Computed values

- Pt2Pd2Ni2AlGa (space group Pmmm), 1 + 1 superlattice: HISS calculated VBM–CBM gap 0.00 eV
- ZnAuAgGeTe4 (space group No. 82), (1+1) SL: HSE06 hybrid DFT calculated VBM–CBM gap 0.44 eV
- ordered Pd2AgZn0.5Hg0.5 (space group No. 123), (1+1) SL: DFT-LDA calculated VBM–CBM gap 0.00 eV
- 4H-tin(IV) selenide: revM11 calculated VBM–CBM gap 5.36 eV [experiment: SnSe2 (P-3m1): band gap 1.02 eV]
- Cu2AgI2Br2 (space group No. 35), (1+1) SL: HSE06 hybrid DFT calculated VBM–CBM gap 0.00 eV
- Ni2Cu2RhTi (space group No. 115), (2+2) SL: r2SCAN meta-GGA calculated VBM–CBM gap 0.00 eV
- ordered YTa0.5Nb0.5O4 (space group No. 82), (1+1) SL: mBJ calculated VBM–CBM gap 4.66 eV
- Ni2YSiGe (space group No. 129), (1+1) SL: HSE12s calculated VBM–CBM gap 0.00 eV
- Zn2SSe (space group I-42d): SCAN+rVV10 calculated VBM–CBM gap 2.05 eV
- ordered Hf0.5Ti0.5Cr2 (space group No. 216), (1+1) SL: r2SCAN+rVV10 calculated VBM–CBM gap 0.00 eV
- Sc4Ag2MgCu (space group Amm2), 1 + 1 superlattice: HSE06 hybrid DFT calculated VBM–CBM gap 0.00 eV
- NaTiS2 (sodium titanium disulfide) (space group No. 164): HSE06 hybrid DFT calculated VBM–CBM gap 0.00 eV
- SbAs5 (space group No. 8): r2SCAN meta-GGA calculated VBM–CBM gap 0.00 eV
- GeAs (germanium arsenide) (space group No. 107): SOGGA calculated VBM–CBM gap 0.00 eV [experiment: GeAs (monoclinic layered, C2/m): band gap 0.8 eV (single crystal, 77 K, scanning tunnelling spectroscopy)]
- InAgAu4 (space group No. 65): HSE06 hybrid DFT calculated VBM–CBM gap 0.00 eV
- ordered ZnTe0.25S0.25Se0.5 (space group No. 17), (2+2) SL: HSE06 hybrid DFT calculated VBM–CBM gap 2.11 eV
- Ti2HfTaC2N2 (space group C2/m), 2 + 2 superlattice: HISS calculated VBM–CBM gap 0.00 eV
- CuZr2As2 (space group No. 194): SCAN+rVV10 calculated VBM–CBM gap 0.00 eV
- AuAgTi6 (space group No. 210), (2+2) SL: BEEF-vdW calculated VBM–CBM gap 0.00 eV
- FeAlLa2O6 (space group No. 166), (2+2) SL: r2SCAN meta-GGA calculated VBM–CBM gap 0.00 eV
- Sr2AlInBi4 (space group Pmma), 2 + 2 superlattice: HISS+SOC calculated VBM–CBM gap 0.00 eV
- Zr8MnNi (space group C2/m), 1 + 1 superlattice: BEEF-vdW calculated VBM–CBM gap 0.00 eV
- Mg3ZnSe2S2 (space group Cmm2), 1 + 1 superlattice: GGA-PBEsol calculated VBM–CBM gap 2.29 eV
- Pd4Si (space group No. 65): SOGGA calculated VBM–CBM gap 0.00 eV
- WVLa2N4 (space group No. 47), (3+3) SL: PBEsol+DMFT calculated VBM–CBM gap 0.00 eV
- Li4SiGeTe6 (space group Pmm2), 1 + 1 superlattice: TM calculated VBM–CBM gap 0.19 eV
- MgCaGeSiN4 (space group No. 1), (2+2) SL: DD-r2SCANH calculated VBM–CBM gap 4.93 eV
- α-bismuth: SCAN+rVV10 calculated VBM–CBM gap 0.00 eV [experiment: smallest direct gap 0.01 eV (0 K, L-point gap of a semimetal, indirect band overlap)]
- ZrGe2 (zirconium digermanide) (space group No. 63): GGA-PBEsol calculated VBM–CBM gap 0.00 eV [experiment: band gap 0 eV (oC12 (ZrSi2), a metal, no gap)]
- In2AgCuAu8 (space group No. 47), (1+1) SL: mBEEF calculated VBM–CBM gap 0.00 eV
- Pb2CdCa4 (space group No. 166): WC calculated VBM–CBM gap 0.00 eV
- SnS2 (tin(IV) sulfide) (space group No. 122): WC calculated VBM–CBM gap 1.97 eV [experiment: SnS2 (2H): band gap 2.18 eV]